GFN1-xTB (tight binding) gives GeSi9 in Cm (+2% uniaxial strain along [010]) an average volume per atom of 22 Å³/atom. r2SCAN+D3(BJ) gives Se in Pmma (+3% biaxial strain in the (001) plane) an average volume per atom of 24 Å³/atom. In experiments on unstrained Se (P21/c), the volume is 28.47 Å³/atom (173 K, diffraction). PW91 gives Ag5CuBi2 in Pmm2 an average volume per atom of 21 Å³/atom. PET-OMAD-S (machine-learned potential) predicts that SrTiO3 in P4mm has an average volume per atom of 12 Å³/atom. When SrTiO3 (Pm-3m) is measured, the volume is 11.91 Å³/atom (diffraction). PBE predicts that InBSb2 in R3m (at 3 GPa) has an average volume per atom of 25 Å³/atom. PBEsol predicts that Hf5N5O2 in C2/m (-0.5% uniaxial strain along [010]) has an average volume per atom of 11 Å³/atom. PBE gives NaBaLaTeO6 in F-43m an average volume per atom of 14 Å³/atom. PBE predicts that HfZrNb2Se8 in P2/m has an average volume per atom of 22 Å³/atom. PET-OMat-S (machine-learned potential) gives Hf3ZrCN3 in R3m (+1% uniaxial strain along [0001]) an average volume per atom of 12 Å³/atom. PET-OMat-S (machine-learned potential) gives Ta5C3 in P63/mcm an average volume per atom of 13 Å³/atom. PBE predicts that ZrTiV2N4 in P2/m (remark: doubtful) has an average volume per atom of 10 Å³/atom. PBEsol gives MnSiN2 in Cm an average volume per atom of 9 Å³/atom. As measured, MnSiN2 (Pna21) has a volume of 10.89 Å³/atom (diffraction). PET-OMat-S (machine-learned potential) gives SnSi3O8 in C2/m (+1% uniaxial strain along [010]) an average volume per atom of 9 Å³/atom. PET-OMAD-S (machine-learned potential) gives SbOH in Fddd (at 9 GPa) (remark: doubtful: it relaxed to a cell whose proportions differ from the given one's by over 8%) an average volume per atom of 12 Å³/atom. r2SCAN+D3(BJ) predicts that CdSn2ZnO4 in P4mm has an average volume per atom of 15 Å³/atom. PBE+D3(BJ) gives WSSe in P-6m2 (-3% biaxial strain in the (0001) plane) an average volume per atom of 18 Å³/atom.